First-principles data

- orthorhombic Ba3ZrTi2O9 in Pmm2: DFT (r2SCAN) unit-cell parameter a 4.077 Å, b 12.10 Å, c-axis lattice parameter 4.159 Å, theoretical density 6.012 g/cm3, average nearest-neighbor distance 2.124 Å
- Sr2AgAuP2 in P-6m2: DFT (PBE) unit-cell parameter a 4.395 Å, c-axis lattice parameter 8.485 Å, theoretical density 6.340 g/cm3, average nearest-neighbor distance 2.794 Å
- tetragonal Ba3ZnP2S in P4/mmm, external pressure of 1 GPa: DFT (PBE) unit-cell parameter a 4.621 Å, c-axis lattice parameter 10.83 Å, theoretical density 4.102 g/cm3, average nearest-neighbor distance 2.733 Å, min. Ba–1NN distance 3.100 Å, longest Ba bond length in the first coordination shell 3.269 Å
- trigonal PrCrTeO6 in P-31c: PBE+U unit-cell parameter a 5.233 Å, c-axis lattice parameter 10.33 Å
- orthorhombic ordered In0.75Ga0.25Bi in Pmm2, under biaxial strain of -2.4% in the (100) plane: DFT (PBEsol) unit-cell parameter a 5.003 Å, b 9.441 Å, c-axis lattice parameter 4.711 Å, theoretical density 9.327 g/cm3, average nearest-neighbor distance 3.047 Å, min. Bi–1NN distance 3.007 Å
- monoclinic Sn2Si2Ge3C in Cm, under biaxial strain of +3% in the (100) plane: DFT (PBE) unit-cell parameter a 14.76 Å, b 3.997 Å, c-axis lattice parameter 7.158 Å, theoretical density 4.690 g/cm3, average nearest-neighbor distance 2.321 Å, min. C–1NN distance 2.083 Å
- tetragonal SrZn2Ge2 in I4/mmm, under biaxial strain of +1% in the (001) plane: DFT (r2SCAN) unit-cell parameter a 4.430 Å, c-axis lattice parameter 10.46 Å, theoretical density 5.885 g/cm3, average nearest-neighbor distance 2.725 Å, min. Sr–1NN distance 3.378 Å, longest Sr bond length in the first coordination shell 3.426 Å; vs observed: unstrained SrZn2Ge2 (I4/mmm): a = 4.391, c = 10.632 Å (powder XRD)
- rhombohedral MnWF6 in R-3: DFT (PBE) unit-cell parameter a 5.648 Å, c-axis lattice parameter 14.32 Å, theoretical density 4.442 g/cm3, average nearest-neighbor distance 2.001 Å
- monoclinic Zr2TaNbSi4 in P2/m, under biaxial strain of -2% in the (100) plane: DFT (r2SCAN) unit-cell parameter a 6.570 Å, b 3.636 Å, c-axis lattice parameter 6.329 Å, theoretical density 6.585 g/cm3, average nearest-neighbor distance 2.593 Å, min. Si–1NN distance 2.569 Å
- rhombohedral LaYAl2O6 in R32, under biaxial strain of +1.6% in the (0001) plane: DFT (PBEsol) unit-cell parameter a 5.400 Å, c-axis lattice parameter 12.77 Å, theoretical density 5.838 g/cm3, average nearest-neighbor distance 2.004 Å, min. Y–1NN distance 2.294 Å, longest Y bond length in the first coordination shell 2.294 Å
- rhombohedral ordered Ge0.9Si0.1 in R3m: DFT (LDA) unit-cell parameter a 3.961 Å, c-axis lattice parameter 48.44 Å, theoretical density 5.160 g/cm3, average nearest-neighbor distance 2.417 Å, min. Ge–1NN distance 2.384 Å, longest Ge bond length in the first coordination shell 2.440 Å
- hexagonal ErHo7FeCd3 in P6_3mc: DFT (PBE) unit-cell parameter a 10.20 Å, c-axis lattice parameter 7.053 Å
- cubic Ba4NiZn in F-43m: DFT (PBE) unit-cell parameter a 15.44 Å
- Li6F5Br in P2/m, at 2 GPa: DFT (PBE) unit-cell parameter a 5.976 Å, b 3.024 Å, c-axis lattice parameter 7.199 Å, theoretical density 2.780 g/cm3, average nearest-neighbor distance 1.999 Å, min. Li–1NN distance 1.849 Å
- tetragonal Sr2RuSnO6 in I4/m: DFT (PBEsol) unit-cell parameter a 5.580 Å, c-axis lattice parameter 8.107 Å, theoretical density 6.461 g/cm3, average nearest-neighbor distance 2.105 Å, min. O–1NN distance 1.981 Å, longest O bond length in the first coordination shell 2.072 Å
- hexagonal Rb6NiO4 in P6_3mc: PBE+U unit-cell parameter a 9.067 Å, c-axis lattice parameter 6.943 Å
- monoclinic Gd2Fe17C in C2/m: PBE+U unit-cell parameter a 9.610 Å, b 8.621 Å, c-axis lattice parameter 6.432 Å, conventional-cell β 98.50 deg
- TaNb4N5 in Cm: DFT (r2SCAN) unit-cell parameter a 12.60 Å, b 2.951 Å, c-axis lattice parameter 5.865 Å, theoretical density 9.526 g/cm3, average nearest-neighbor distance 2.223 Å, conventional-cell β 95.48 deg
- monoclinic Nb6C5 in C2/m, -2.4% uniaxial strain along [100]: DFT (PBE) unit-cell parameter a 5.363 Å, b 9.547 Å, c-axis lattice parameter 5.504 Å, theoretical density 7.714 g/cm3, average nearest-neighbor distance 2.146 Å, min. C–1NN distance 2.106 Å; vs observed: Nb6C5 (C2/m): a = 5.447, b = 9.435, c = 5.447 Å (diffraction, on the paper's own axes)
- orthorhombic Pb3ZrSn2O9 in Pmm2: DFT (r2SCAN) unit-cell parameter a 4.107 Å, b 12.28 Å, c-axis lattice parameter 4.172 Å, theoretical density 8.636 g/cm3, average nearest-neighbor distance 2.132 Å, min. O–1NN distance 1.975 Å
- monoclinic Fe6BP in C2: DFT (PBE) unit-cell parameter a 12.37 Å, b 4.290 Å, c-axis lattice parameter 8.521 Å, conventional-cell β 132.2 deg
- 10H-SiC in P3m1, -1.2% [0001] uniaxial strain: DFT (PBEsol) unit-cell parameter a 3.088 Å, c-axis lattice parameter 24.93 Å, theoretical density 3.235 g/cm3, average nearest-neighbor distance 1.879 Å, min. C–1NN distance 1.876 Å, longest C bond length in the first coordination shell 1.887 Å; vs observed: unstrained SiC (10H, P3m1): a = 3.08, c = 25.18 Å; unstrained SiC (4H, P63mc): density 3.22 g/cm³ (298 K, from lattice parameters)
- B33 CuZr: DFT (PBEsol) unit-cell parameter a 3.189 Å, b 10.40 Å, c-axis lattice parameter 4.082 Å, theoretical density 7.588 g/cm3, average nearest-neighbor distance 2.617 Å; vs observed: CuZr (amorphous, metallic glass): density 7.33 g/cm³
- hexagonal close-packed Zn: DFT (r2SCAN) unit-cell parameter a 2.592 Å, c-axis lattice parameter 5.034 Å, theoretical density 7.415 g/cm3, average nearest-neighbor distance 2.592 Å, min. Zn–1NN distance 2.592 Å, longest Zn bond length in the first coordination shell 2.592 Å; vs observed: a = 2.66, c = 4.96 Å (hcp), density 7.14 g/cm³ (hexagonal close-packed)
- hexagonal ordered Ge0.5Si0.5O2 in P-6m2: DFT (LDA) unit-cell parameter a 5.394 Å, c-axis lattice parameter 8.804 Å, theoretical density 2.466 g/cm3, average nearest-neighbor distance 1.624 Å
- hexagonal TaNb5N6 in P-6: DFT (r2SCAN) unit-cell parameter a 5.224 Å, c-axis lattice parameter 5.813 Å, theoretical density 8.818 g/cm3, average nearest-neighbor distance 2.086 Å
- Nd3CoB4 in Immm: DFT (PBE) unit-cell parameter a 4.175 Å, b 4.792 Å, c-axis lattice parameter 13.43 Å
- monoclinic Zr2TiGeO8 in Cm, external pressure of 5 GPa: DFT (r2SCAN) unit-cell parameter a 12.46 Å, b 3.811 Å, c-axis lattice parameter 6.761 Å, theoretical density 4.657 g/cm3, average nearest-neighbor distance 1.877 Å, min. O–1NN distance 1.763 Å
- Sc2Ge2Te5 in P-3m1, -2.4% biaxial strain in the (0001) plane: rev-vdW-DF2 unit-cell parameter a 4.069 Å, c-axis lattice parameter 17.35 Å, theoretical density 5.828 g/cm3, average nearest-neighbor distance 2.894 Å, min. Te–1NN distance 2.825 Å, longest Te bond length in the first coordination shell 3.039 Å
- tetragonal Au2ZnSnTe4 in I-42m: DFT (PBEsol) unit-cell parameter a 6.279 Å, c-axis lattice parameter 12.54 Å, theoretical density 7.310 g/cm3, average nearest-neighbor distance 2.687 Å, min. Te–1NN distance 2.654 Å, longest Te bond length in the first coordination shell 2.841 Å
- tetragonal BaSnO2S in P4/mmm, external pressure of 2 GPa: DFT (PBEsol) unit-cell parameter a 4.215 Å, c-axis lattice parameter 4.924 Å, theoretical density 6.076 g/cm3, average nearest-neighbor distance 2.353 Å, min. Ba–1NN distance 2.980 Å, longest Ba bond length in the first coordination shell 3.241 Å
- WMoS2Se2, ultrathin sheet: DFT (PBE) unit-cell parameter a 3.255 Å, b 11.26 Å, average nearest-neighbor distance 2.454 Å, thickness between the outermost atoms 3.455 Å, min. Se–1NN distance 2.538 Å, longest Se bond length in the first coordination shell 2.560 Å